Calculations on the (101) surface of bismuth oxytelluride (Bi2O2Te) [I4/mmm, no. 139] (11.5 Å slab) with DFT-r2SCAN yield a calculated band gap Eg of 0.84 eV.

Calculations on Al2InGaP4 [P-42m] with HSE06@PBE yield a calculated band gap Eg of 2.32 eV.

With DFT-PBE, we obtain for Ba2ZrSnO6 [Fm-3m, no. 225] a calculated band gap Eg of 3.80 eV. In experiments on BaZr0.5Sn0.5O3 (alloy, Pm-3m), the band gap is 4.2 eV (UV-vis diffuse reflectance at room temperature).

With DFT-PBEsol, we obtain for Cu2SeBr [R3m, no. 160] a calculated band gap Eg of 0.00 eV.

With DFT-PBEsol, we obtain for ordered Hf0.5Zr0.5N [I41/amd, no. 141] a calculated band gap Eg of 0.00 eV.

Calculations on normal spinel magnesium aluminum oxide with HSE06@PBE yield a calculated band gap Eg of 7.08 eV.

With DFT-PBEsol, we obtain for a freestanding sheet of GeBiSbTe4 [R3m, no. 160] (1L nanosheet) a calculated band gap Eg of 0.32 eV. Experimentally, bulk GeBiSbTe4 (trigonal, R-3m) has a band gap of 0.2 eV.

With HSEsol, we obtain for a (110) film of Ge2N2O (about 9 Å thick, with As for the outermost N) a calculated band gap Eg of 0.94 eV.

With DFT-PBE, we obtain for ScAlInGaO6 [R3, no. 146] a calculated band gap Eg of 3.19 eV.

Calculations on the (100) surface of Ir3Ni2 [C2/m] (3.8 Å film) with DFT-PBEsol yield a calculated band gap Eg of 0.00 eV.

With SCAN, we obtain for Sn4S5TeSe2 [Cm, no. 8] a calculated band gap Eg of 0.26 eV.

Calculations on the (001) surface of ordered Zr0.5Ti0.5O2 [P2/c, no. 13] (5.1 Å slab) with DFT-HSE06 (remark: doubtful: the cells may differ in a second way, such as a distortion that only some of them made, so their differences needn't come from the stated change) yield a calculated band gap Eg of 4.18 eV. In experiments on bulk Zr0.5Ti0.5O2 (alloy, Pbcn), the band gap is 3.65 eV (diffuse reflectance at room temperature).

With r2SCAN0, we obtain for Sc4InAl2GaN8 [P2/m, no. 10] a calculated band gap Eg of 3.02 eV.

With HSE06@PBE, we obtain for the (001) surface of powellite (calcium molybdenum oxide) (11.6 Å slab) a calculated band gap Eg of 5.15 eV. Experiment gives bulk CaMoO4 (I41/a) a band gap of 4.76 eV (single crystal, optical absorption edge).

With DFT-r2SCAN, we obtain for KO3Cl [Pnma, no. 62] a calculated band gap Eg of 5.97 eV. Experiment gives KO3Cl (P21/m) a band gap of 8.0 eV (reflection and photoemission yield spectra).

With DFT-PBEsol, we obtain for the (11-20) surface of greenockite (cadmium(II) sulfide) (12.6 Å slab) a calculated band gap Eg of 1.54 eV. In experiments on bulk CdS (P63mc), the band gap is 2.4 eV (bulk).

With HSE06@PBE, we obtain for LiSbO2 [P4mm, no. 99] a calculated band gap Eg of 1.97 eV.

Calculations on the (111) surface of 3C-elemental silver (18.7 Å slab) with DFT-r2SCAN yield a calculated band gap Eg of 0.00 eV. As measured, bulk Ag (Fm-3m) has a band gap of 0 eV (a metal, no gap).

With optB86b-vdW, we obtain for 2H-tungsten telluride a calculated band gap Eg of 0.80 eV. When WTe2 (1T') is measured, the band gap is 0.06 eV (monolayer, film, epitaxial, approximate, spin-orbit gap, STS and ARPES).

With DFT (LDA), we obtain for the (11-20) surface of InGaNAs [R3m, no. 160] (5.6 Å slab) a calculated band gap Eg of 0.23 eV.

Calculations on the (001) surface of ordered Ge0.5Si0.5O2 [P21/c, no. 14] (7.0 Å slab) with HSE06@PBE yield a calculated band gap Eg of 4.83 eV.

Calculations on Si2GeN4 [P21/m, no. 11] with PBE+D3(BJ) yield a calculated band gap Eg of 3.49 eV.

Calculations on the (010) surface of Pd4Au3Ag2In3 [Imm2] (18.9 Å film) with DFT-r2SCAN yield a calculated band gap Eg of 0.00 eV.

Calculations on the (100) surface of TiNbSi4 [Pmma] (3.6 Å film) with DFT (LDA) yield a calculated band gap Eg of 0.00 eV.